Calculated properties

Ag<sub>3</sub>P<sub>11</sub> [Cm] (-4.5% isotropic strain within the (001) plane) was studied in HSE06, where its theoretical min. direct gap equals 1.751 eV.

Within r²SCANh, tetragonal Au₂ZnSnS₄ [I4̄2m] is found to have a theoretical min. direct gap of 0.227 eV.

Ne (neon) [Im-3m] was studied in HSE06+D3, where its theoretical min. direct gap equals 14.69 eV. As measured, Ne (fcc, Fm-3m) has a band gap of 21.69 eV.

C<sub>7</sub>H<sub>3</sub>ClN<sub>2</sub>O<sub>2</sub> [P-1] (4.5 GPa) was studied in DD-PBE0, where its theoretical min. direct gap equals 4.455 eV.

Pb<sub>2</sub>SeTe [P-3m1] was studied in HSE06, where its theoretical min. direct gap equals 1.344 eV. In the lab, PbSe0.5Te0.5 (alloy, Fm-3m) shows a band gap of 0.3 eV (300 K, optical gap).

Within PBEsol+D3(BJ), SbGaS<sub>2</sub>Se [Cmc2<sub>1</sub>] is found to have a theoretical min. direct gap of 1.289 eV.

Within B1WC, Ga<sub>3</sub>In<sub>5</sub>Te<sub>4</sub>Se<sub>4</sub> [P3m1] (4 GPa) is found to have a theoretical min. direct gap of 0.711 eV.

ZnCu<sub>2</sub>GeS<sub>2</sub>Se<sub>2</sub> [C2] was studied in r2SCAN, where its theoretical min. direct gap equals 0.440 eV. Experiment gives ZnCu2GeS2Se2 (alloy, I-4) a band gap of 1.69 eV (film, external quantum efficiency edge).